DFT results

TiReSi [P-62m]
functional: WC
average DOS within approximately ±0.4 eV of the Fermi level: 0.277 states/eV per atom

ilmenite CoTiO3
functional: PBEsol
average DOS within approximately ±0.4 eV of the Fermi level: 0.492 states/eV per atom
DOS spin polarization near EF: -97.41 %
highest Γ-point phonon frequency of the simulation cell: 652.2 cm^-1
maximum spin magnetic moment on a single atom: 2.419 μB
experiment: ordered moment 3.08 μB (for Co, at 1.5 K, by neutron diffraction, on a powder)

FeNiB2 [I-4m2], neutral O interstitial defect, 32-atom host supercell
functional: r²SCAN
average DOS within approximately ±0.4 eV of the Fermi level: 0.413 states/eV per atom
DOS spin polarization near EF: -10.03 %
total spin magnetic moment of the cell: 11.08 μB
maximum spin magnetic moment on a single atom: 1.544 μB

WVS4 [P-6m2], Ga substituting for vanadium, on 1 of 4 sublattice sites
functional: PBE+D3(BJ)
average DOS within approximately ±0.4 eV of the Fermi level: 0.367 states/eV per atom
DOS spin polarization near EF: 12.50 %
total spin magnetic moment of the cell: 2.365 μB
maximum spin magnetic moment on a single atom: 0.728 μB

ε-HfH2 [I4/mmm], neutral N interstitial, 24-atom cell
functional: r²SCAN
average DOS within approximately ±0.4 eV of the Fermi level: 0.239 states/eV per atom

TaMo3S8 [Pmm2], neutral vacancy on the S sublattice (site 1 of 4), 24-atom host supercell
functional: r2SCAN+rVV10
average DOS within approximately ±0.4 eV of the Fermi level: 0.288 states/eV per atom

L12 PdAu3 [Pm-3m], neutral Pd vacancy, 32-atom cell
functional: r²SCAN
average DOS within approximately ±0.4 eV of the Fermi level: 0.339 states/eV per atom

Ti2CN [Pmmn], Pb substituting for Ti (next to 2 C and 4 N), doped with 25% lead
functional: PBEsol
average DOS within approximately ±0.4 eV of the Fermi level: 0.398 states/eV per atom

CsCl-type ScCu
functional: r²SCAN
average DOS within approximately ±0.4 eV of the Fermi level: 0.697 states/eV per atom

TaMoSe4 [P-6m2], Fe substituting for Ta, on 1 of 4 sublattice sites
functional: LDA
remark: doubtful
average DOS within approximately ±0.4 eV of the Fermi level: 0.188 states/eV per atom

NbCo3 [P6_3/mmc]
functional: PBE
average DOS within approximately ±0.4 eV of the Fermi level: 1.081 states/eV per atom

ScN [I4/mmm], Si substituting for N, under -1% of biaxial strain in the (001) plane, 1 in 16
functional: PBE
remark: doubtful
average DOS within approximately ±0.4 eV of the Fermi level: 0.168 states/eV per atom

BaCu2PAs [I4mm], Sb substituting for As, on 1 of 5 sublattice sites
functional: LDA
average DOS within approximately ±0.4 eV of the Fermi level: 0.451 states/eV per atom

PtAu [R-3m]
functional: LDA
average DOS within approximately ±0.4 eV of the Fermi level: 0.687 states/eV per atom

NbMo2CrN4 [P-6m2], Fe substituting for Cr, on 1 of 4 sublattice sites
functional: PBEsol
remark: doubtful: the run may have ended in a false, metastable or unconverged electronic or spin state
average DOS within approximately ±0.4 eV of the Fermi level: 0.567 states/eV per atom
total spin magnetic moment of the cell: 0.010 μB
maximum spin magnetic moment on a single atom: 0.003 μB

Ta2NbN3 [P-62c]
functional: PBEsol+SOC
average DOS within approximately ±0.4 eV of the Fermi level: 0.122 states/eV per atom

PdPt3GeSi3 [Pm]
functional: PBE
remark: doubtful: the average over energy may be far from the value at the Fermi level itself, and can even change the other way
average DOS within approximately ±0.4 eV of the Fermi level: 0.268 states/eV per atom

Co3Ni3Sn4TeS3 [Cm]
functional: r²SCAN
average DOS within approximately ±0.4 eV of the Fermi level: 0.627 states/eV per atom

MoWCr2Si8 [P-1]
functional: r2SCAN+rVV10
average DOS within approximately ±0.4 eV of the Fermi level: 0.112 states/eV per atom
ΔE_mix vs. C2/m WCrSi4 and C2/m MoCrSi4: -0.309 meV atom⁻¹

Ti2BSn [P6_3/mmc]
functional: PBE
average DOS within approximately ±0.4 eV of the Fermi level: 0.378 states/eV per atom

TaCoSb [F-43m], neutral Ta vacancy, 24-atom cell
functional: PBE
remark: doubtful
average DOS within approximately ±0.4 eV of the Fermi level: 0.550 states/eV per atom

Au2InGa2 [P6_3/mmc], neutral vacancy on the In sublattice, 30-atom host supercell
functional: AM05
average DOS within approximately ±0.4 eV of the Fermi level: 0.363 states/eV per atom

Hf2TiCN2 [P3m1], Se substituting for C, on 1 of 4 sublattice sites
functional: PBE
average DOS within approximately ±0.4 eV of the Fermi level: 0.298 states/eV per atom

TiMoS4 [P-6m2], In substituting for Mo, on 1 of 4 sublattice sites
functional: PBE
average DOS within approximately ±0.4 eV of the Fermi level: 0.531 states/eV per atom

C49-TiSi2, Ga substituting for Si (8-fold site), 4.17% Ga doping, +1.5% biaxial strain in the (010) plane
functional: PBE
average DOS within approximately ±0.4 eV of the Fermi level: 0.298 states/eV per atom

Hf2VN3 [P-3m1], Zr substituting for Hf (site 1 of 2), doped with 8.33% zirconium
functional: r²SCAN
average DOS within approximately ±0.4 eV of the Fermi level: 0.436 states/eV per atom

Pt5S5Se3Te2 [Cm]
functional: PBE+D3(BJ)
average DOS within approximately ±0.4 eV of the Fermi level: 0.248 states/eV per atom

HfZr2Ti2N5 [R3m]
functional: PBEsol
average DOS within approximately ±0.4 eV of the Fermi level: 0.357 states/eV per atom

AgCdSb [F-43m]
functional: LDA
remark: doubtful
average DOS within approximately ±0.4 eV of the Fermi level: 0.355 states/eV per atom

GaBi [P4/nmm], Cd substituting for Ga, doped with 25% cadmium
functional: PBEsol
average DOS within approximately ±0.4 eV of the Fermi level: 0.467 states/eV per atom

KAg [P4/mmm]
functional: LDA
average DOS within approximately ±0.4 eV of the Fermi level: 0.183 states/eV per atom
directionally averaged bare plasma frequency: 3.125 eV
in-plane Drude plasma frequency: 3.177 eV
ħω_p,c: 3.018 eV
ρ0λ averaged over transport directions: 38.50 10⁻¹⁶ Ω m²
in-plane ρ0 × λ (⊥ c): 36.45 10⁻¹⁶ Ω m²

GaNb4Se8 [F-43m]
functional: r²SCAN
remark: doubtful
average DOS within approximately ±0.4 eV of the Fermi level: 0.449 states/eV per atom